First-principles data

Crystal	Symmetry	Case	Theory	Remark	Result	expt.
SrAl	I4/mmm, No. 139	at the lattice parameters of BaAl	LDA+SOC	-	density of states within about 0.2 eV of the Fermi energy 0.695 states/eV per atom	-
CaTaNO2	P4mm	-	SevenNet-l3i5 (machine-learned potential)	without LO-TO splitting	top zone-centre optical mode 760 cm⁻¹	-
B$_4$PAsSb$_2$	Pmm2, No. 25	at 2 GPa	PET-MAD-S 1.6 (machine-learned potential)	-	lowest zone-center optical phonon frequency (negative if imaginary) 113.7 cm⁻¹	-
RbTl2NbSe4	I-42m	-	r²SCAN	-	calculated VBM–CBM gap 2.26 eV	-
V$_4$FeW$_3$	Im$\bar{3}$m, No. 229	shear strain of +5.4% between the [110] and [001] directions	HSE06	-	lowest zone-center optical phonon frequency (negative if imaginary) 125.2 cm⁻¹	-
Cd$_6$HgSe$_3$Te$_4$	R3m, No. 160	-	Stillinger-Weber (force field)	-	volume 31.2 Å^3/atom	-
NbTa$_5$C$_6$	P$\bar{3}$m1, No. 164	-	rSCAN	-	density of states within about 0.4 eV of the Fermi energy 0.311 states/eV per atom	-
Ti$_2$Rh	I4/mmm, No. 139	-	AM05	-	density of states within about 0.2 eV of the Fermi energy 0.468 states/eV per atom; mean magnitude of the group velocity on the Fermi surface 4.161 10⁵ m/s	-
HfZrSi$_2$As$_2$	P4mm, No. 99	at the lattice parameters of HfZrGe$_2$As$_2$	GGA-PBEsol	-	orientationally averaged unscreened plasma frequency 4.877 eV; in-plane Drude plasma frequency 5.683 eV; unscreened plasma frequency along c 2.600 eV; direction-averaged resistivity scaling figure of merit (ρ$_{0λ}$) 15.10 10⁻¹⁶ Ω m²; ρ$_{0λ}$ within the basal plane 11.27 10⁻¹⁶ Ω m²; ρλ along the c-axis 47.06 10⁻¹⁶ Ω m²	-
CdHg2Zn2Se5	I-4m2	-	CAM-B3LYP	-	calculated VBM–CBM gap 3.22 eV	-
VTiGe4	C2/m	-	r2SCAN+SOC	-	calculated VBM–CBM gap 0.00 eV	-
V$_2$AgCu	P4mm, No. 99	-	AM05	-	enthalpy of formation 0.21 eV atom⁻¹	-
BaCu2O2	I41/amd	at 9 GPa	rigid-ion Morse (force field)	doubtful: it relaxed to a cell whose proportions differ from the given one's by over 8%	volume 14.0 Å^3/atom	BaCu2O2 (I41/amd) at ambient pressure: volume 16.48 Å³/atom (diffraction)
NaSbOCl$_4$	C2/m, No. 12	-	LDA	-	enthalpy of formation -1.32 eV atom⁻¹	-
ZrW2S5Se	Cm	at 3 GPa	HSE12	-	calculated VBM–CBM gap 0.00 eV	-
CoNi2	I4/mmm	-	EAM (force field)	-	lowest zone-center optical phonon frequency (negative if imaginary) 145.2 cm⁻¹	-
TiMoPd	P4/nmm	-	vdW-DF3-opt2	-	density of states within about 0.2 eV of the Fermi energy 0.656 states/eV per atom	-
hexagonal NbSi$_2$	-	-	SevenNet-0 (machine-learned potential)	without LO-TO splitting	top zone-centre optical mode 363 cm⁻¹	-
YSc$_2$InP	P4/mmm, No. 123	-	r2SCAN+D3(BJ)-ATM	-	volume 24.8 Å^3/atom	-
Ti$_2$CSb	P6$_3$/mmc, No. 194	-	TM	-	volume 14.6 Å^3/atom	-
SrAu$_2$In	R$\bar{3}$m, No. 166	-	HSE06	without LO-TO splitting	top zone-centre optical mode 147 cm⁻¹	-
Li$_2$BeSnS$_4$	I$\bar{4}$, No. 82	at the lattice parameters of Li$_2$BeSnSe$_4$	rMGGAC	-	calculated VBM–CBM gap 3.25 eV	-
hexagonal MnCoGe	P6$_3$/mmc, No. 194	-	HSE06	-	lowest zone-center optical phonon frequency (negative if imaginary) 10.12 cm⁻¹	-
AuGePSe	R3m, No. 160	-	WC	-	density of states within about 0.2 eV of the Fermi energy 0.214 states/eV per atom; mean magnitude of the group velocity on the Fermi surface 4.507 10⁵ m/s	-